Benchmark for Mn3N2 (I4/mmm)

Formation energy
- experiment: -204.2 kJ/mol, or -0.4233 eV/atom (formation enthalpy, tetragonal)
- calculated, DFT-PBE: -0.258 eV/atom
- calculated, MACE-MPA-0 (machine-learned potential): -0.283 eV/atom

Lattice constant c
- experiment: 12.104 Å (11 K, neutron powder diffraction)
- experiment: 12.126 Å (tetragonal)
- experiment: 12.265 Å (powder, XRD Rietveld refinement)
- experiment: 12.131 Å (295 K, neutron powder diffraction)
- calculated, DFT-PBEsol: 11.57 Å

Lattice constant a
- experiment: 2.974 Å (tetragonal)
- experiment: 2.977 Å (powder, XRD Rietveld refinement)
- calculated, DFT-PBEsol: 2.813 Å